SevenNet-l3i5 (machine-learned potential) predicts that Mg2Cd2Se3Te (Pmm2) (remark: without LO-TO splitting) has a highest optical phonon frequency at Γ of 266 1/cm.
rev-vdW-DF2 gives Ge2Al2Te5 (No. 164) (+1.2% equibiaxial strain in (0001)) an energy relative to the unstrained structure of 2.230 meV atom⁻¹ and a mean in-plane stress σ_∥ (positive = tensile) of 1.092 GPa.
MACE-MPA-0 (machine-learned potential) gives WMoNi3Al7 (No. 149) (remark: without LO-TO splitting) a highest optical phonon frequency at Γ of 321 1/cm.
rSCAN gives Si-II a density of states within about 0.2 eV of the Fermi energy of 0.338 states/eV per atom and a mean magnitude of the group velocity on the Fermi surface of 13.12 10⁵ m/s.
PBEsol gives HfTi3C3N (R3m) (-1% biaxial strain in the (0001) plane) a density of states within about 0.2 eV of the Fermi energy of 0.181 states/eV per atom, an energy relative to the unstrained structure of 4.014 meV atom⁻¹ and a mean in-plane stress σ_∥ (positive = tensile) of -6.155 GPa.
Stillinger-Weber (force field) gives zinc-blende ZnS (No. 216) (-0.5% equibiaxial strain in (001)) an atomic volume of 19.7 Å³ per atom. When unstrained ZnS (F-43m) is measured, the volume is 20.51 Å³/atom (diffraction).
Tersoff (force field) predicts that Ge3Si5 (Cm) (+0.75% uniaxial strain along [100]) has a lowest zone-centre optic mode frequency (negative when imaginary) of 136.1 1/cm.
r2SCAN predicts that CdHfSi2O7 (No. 5) has an electron effective mass of 0.49 m₀.
PBEsol gives Bi4Se3 (No. 166) an a of 4.263 angstrom, a lattice constant c of 39.50 angstrom, a theoretical density of 8.597 g cm⁻³ and an average nearest-neighbor distance of 2.954 angstrom. In experiments on it, a = 4.27, c = 39.97 Å (laitakarite type).
LDA predicts that ThCu2 (No. 191) has an atomic volume of 18.0 Å³ per atom. Experiment gives it a volume of 19.02 Å³/atom (diffraction).
r2SCAN gives a sheet of BSb a CBM depth below vacuum of 4.21 eV.
MACE-MPA-0 (machine-learned potential) gives Li2ScTaRh4 (No. 166) a lowest zone-centre optic mode frequency (negative when imaginary) of 81.44 1/cm.